Calculated properties

crystal & symmetry & case & experiment & theory & remark & result \\
\hline
(11-20) 2H-Si surface & - & 3.8 Å layer with hydrogen surface passivation & bulk Si (4-layer polytype, P63/mmc): band gap = 1.2 eV (optical transmission) & DFT (PBEsol) & - & calculated energy band gap 2.99 eV \\
cinnabar (HgS) & P3221 & - & formation enthalpy = -58.2 kJ/mol (298 K, red form) & SCAN & doubtful: it includes the strain energy of another functional's geometry & formation energy -0.18 eV per atom \\
SnGeO4 & P21/c & (001) surface, 5.1 Å film & - & DFT (PBEsol) & - & IP 7.42 eV \\
(11-20) In2AsSb surface & No. 156 & 6.8 Å thick & - & DFT (PBE) & - & average nearest-neighbor distance ⟨dNN⟩ 2.715 Å; slab thickness d between the centres of the outermost atoms 5.238 Å; shortest interatomic distance d_min 2.642 Å \\
Sn5SiGe6 & No. 156 & - & - & DFT (PBEsol) & - & bulk modulus K 55 GPa \\
rock-salt CdO & - & - & a = 4.7 Å, density = 8.2386 g/cm³ (rock salt, 300 K, X-ray density) & DFT (PBEsol) & - & unit-cell edge length a 4.707 Å; density ρ 8.178 g/cm^3; average nearest-neighbor distance ⟨dNN⟩ 2.354 Å; shortest interatomic distance d_min 2.354 Å \\
Ga2SeS & No. 156 & 2D sheet, 2-layer slab & - & DFT (r2SCAN) & - & electron affinity 3.67 eV \\
Ba2ZrTiO6 & P4mm & Y substituting for Ba, 1 in 6 & - & DFT (LDA) & doubtful: the result may have an error that comes from the set-up or the analysis & average distance from the dopant site to its 12 nearest neighbors 2.718 Å \\
(11-20) CdSnPSb surface & No. 160 & 8.7 Å thick & - & PBE+D3 & doubtful: it includes the strain energy of another functional's geometry & surface energy 0.60 J m⁻² \\
bismuth oxide Bi2O3 & No. 167 & - & Bi2O3 (P-421c): volume = 16.91 Å³/atom (diffraction) & MACE-MPA-0 (machine-learned potential) & - & atomic volume 17.0 Å³/atom \\
ThMn2Ge2 & I4/mmm & - & - & SevenNet-l3i5 (machine-learned potential) & - & lowest zone-center optical phonon frequency (negative if imaginary) 95.16 cm⁻¹ \\
δ′-NbN & No. 194 & - & - & LAK & - & DOS within ~0.4 eV of EF 0.171 states/eV per atom \\